Computed values

TiSiC<sub>2</sub> (space group P-4m2)
functional: MACE-MPA-0 (machine-learned potential)
VRH shear modulus G: 44.16 GPa
VRH Young's modulus: 121.3 GPa
C<sub>11</sub>: 272.7 GPa
C<sub>12</sub>: 73.16 GPa
C<sub>13</sub>: 135.2 GPa
C<sub>33</sub>: 202.0 GPa

HfNbNO<sub>3</sub> (space group P2<sub>1</sub>)
functional: DFT (PBEsol)
VRH shear modulus G: 111.9 GPa
VRH Young's modulus: 289.2 GPa
Poisson's ratio ν<sub>H</sub> in the Hill approximation: 0.292
polycrystalline longitudinal sound velocity: 6.733 km/s
transverse elastic wave velocity in the polycrystal: 3.651 km/s

RuAs<sub>4</sub> (space group P-1)
functional: PET-OMAD-S (machine-learned potential)
VRH shear modulus G: 71.44 GPa
VRH Young's modulus: 176.7 GPa
Poisson's ratio ν<sub>H</sub> in the Hill approximation: 0.237
polycrystalline longitudinal sound velocity: 5.406 km/s
transverse elastic wave velocity in the polycrystal: 3.175 km/s
Debye temperature from elastic constants: 394.2 K

HfNb<sub>2</sub>TiSi<sub>8</sub> (space group Cm)
functional: SevenNet-0 (machine-learned potential)
VRH shear modulus G: 44.87 GPa
VRH Young's modulus: 121.9 GPa
Poisson's ratio ν<sub>H</sub> in the Hill approximation: 0.359
polycrystalline longitudinal sound velocity: 5.951 km/s
transverse elastic wave velocity in the polycrystal: 2.793 km/s
Debye temperature from elastic constants: 376.9 K

ordered HgS₀.₂₅Se₀.₂₅Te₀.₅ (space group Cm, no. 8)
functional: PET-MAD-S 1.6 (machine-learned potential)
VRH shear modulus G: 12.25 GPa
VRH Young's modulus: 33.53 GPa
Poisson's ratio ν<sub>H</sub> in the Hill approximation: 0.369
polycrystalline longitudinal sound velocity: 2.771 km/s
transverse elastic wave velocity in the polycrystal: 1.264 km/s
Debye temperature from elastic constants: 134.1 K

CoCrGe<sub>2</sub> (space group P2<sub>1</sub>)
functional: PET-OMat-S (machine-learned potential)
VRH shear modulus G: 73.61 GPa
VRH Young's modulus: 187.9 GPa
Poisson's ratio ν<sub>H</sub> in the Hill approximation: 0.276
polycrystalline longitudinal sound velocity: 5.436 km/s
transverse elastic wave velocity in the polycrystal: 3.021 km/s
Debye temperature from elastic constants: 424.0 K

Sc2Sn2O7 (space group Fd-3m)
functional: MACE-MPA-0 (machine-learned potential)
VRH shear modulus G: 98.87 GPa
VRH Young's modulus: 255.4 GPa
C<sub>11</sub>: 387.6 GPa
C<sub>12</sub>: 112.4 GPa
C<sub>44</sub>: 79.05 GPa

indium(III) nitride
functional: DFT (LDA)
remark: doubtful
VRH shear modulus G: 54.79 GPa
VRH Young's modulus: 146.1 GPa
C<sub>11</sub>: 225.6 GPa
C<sub>12</sub>: 118.3 GPa
C<sub>13</sub>: 96.63 GPa
C<sub>33</sub>: 238.0 GPa
experimental value: C12 = 104 GPa (298 K); InN (P63mc): C11 = 225 GPa (film, grazing-incidence inelastic x-ray scattering), C13 = 108 GPa (film, grazing-incidence inelastic x-ray scattering), C33 = 265 GPa (film, grazing-incidence inelastic x-ray scattering)